DFT results

hexagonal Al3Pd2Sm [P6/mmm, hexagonal] | revPBE | heat of formation: -0.84 eV atom⁻¹
B4 zinc monoxide, geometry: r2SCAN | PBEsol (remark: on the structure from r²SCAN, of the electrons alone, at long wavelengths) | refractive index: 2.31 | birefringence magnitude: 0.00797 [observed: refractive index 2.01 (average index), size of the birefringence 0.016 (zincite, at 589 nm, uniaxial positive)]
cubic Laves phase Ir2Nd | PBE+D3 | cell parameter a: 7.620 Å [observed: a = 7.605 Å (C15 Cu2Mg type)]
cubic dimagnesium silicide | vdW-DF3-opt2 | volume: 21.2 A^3/atom [observed: volume 21.34 Å³/atom (diffraction)]